{"compound": "MoNbS₈W₂", "space_group": "No. 25", "method": "PBE+D3(BJ)", "remark": "without LO-TO splitting", "highest zone-center phonon frequency [cm⁻¹]": 441}
{"compound": "K2NiF4-type O₄Sr₂Ti", "system": "at 5 GPa", "method": "PET-OMAD-S (machine-learned potential)", "remark": "without LO-TO splitting", "highest zone-center phonon frequency [cm⁻¹]": 577, "experiment": "O4Sr2Ti (I4/mmm) at ambient pressure: highest zone-centre phonon 578 cm⁻¹ (powder, Raman)"}
{"compound": "Hf2ZrS6", "space_group": "P-3m1", "system": "-0.75% uniaxial strain along [1-100]", "method": "PBE+D3(BJ)", "remark": "without LO-TO splitting", "highest zone-center phonon frequency [cm⁻¹]": 349}
{"compound": "BP", "space_group": "No. 42", "method": "GFN1-xTB (tight binding)", "remark": "without LO-TO splitting", "highest zone-center phonon frequency [cm⁻¹]": 917, "experiment": "BP (zinc blende, F-43m): highest zone-centre phonon 794 cm⁻¹ (300 K, Raman scattering)"}
{"compound": "CoFe₂Pt", "space_group": "No. 65", "method": "EAM (force field)", "remark": "without LO-TO splitting", "highest zone-center phonon frequency [cm⁻¹]": 269}
{"compound": "Mg₅PbSeTe₅", "space_group": "No. 156", "method": "MACE-MPA-0 (machine-learned potential)", "remark": "without LO-TO splitting", "highest zone-center phonon frequency [cm⁻¹]": 271}
{"compound": "CuH₃K", "space_group": "No. 221", "method": "LDA", "remark": "without LO-TO splitting", "highest zone-center phonon frequency [cm⁻¹]": 1063}
{"compound": "Al₃Ti₂", "space_group": "No. 166", "method": "EAM (force field)", "remark": "without LO-TO splitting", "highest zone-center phonon frequency [cm⁻¹]": 266}